Simulation summary

## tetragonal Ti4NiSb2 in I4/mcm
r2SCAN meta-GGA results
Ni–Ni nearest-neighbor distance: 2.39 Å
nearest-neighbour Ti–Ni distance: 2.57 Å
nearest-neighbour Ti–Sb distance: 2.82 Å

## trigonal TiTaInC in P-3m1
r2SCAN meta-GGA results
volume-specific absorption cross-section σ_abs/V of a small sphere in H₂O (400–700 nm): 12 μm²/μm³
volume-specific absorption cross-section σ_abs/V of a small sphere in H₂O (700–1350 nm): 4.6 μm²/μm³

## monoclinic K3IrF7 in Cm
r2SCAN meta-GGA results
nearest-neighbour Ir–F distance: 1.93 Å
nearest-neighbour K–F distance: 2.55 Å

## triclinic Ba7Cr(BO3)6 in P-1
HSE06 hybrid DFT results
theoretical E_g^dir: 1.87 eV

## Zn2InAs2 in P-3m1
r2SCAN meta-GGA results
mean atomic volume: 20.8 A^3/atom

## C13H22O in P-1
HSE06 hybrid DFT results
theoretical E_gap: 6.16 eV

## tetragonal ScMn2Pd5 in I4/mmm
r2SCAN meta-GGA results
formation energy: -0.68 eV atom⁻¹

## orthorhombic AgF2 in Immm
HSE06 hybrid DFT results
theoretical E_gap: 2.69 eV
experimental value: AgF2 (alpha-AgF2, Pbca): band gap = 2.2 eV (ceramic, spectroscopic ellipsometry)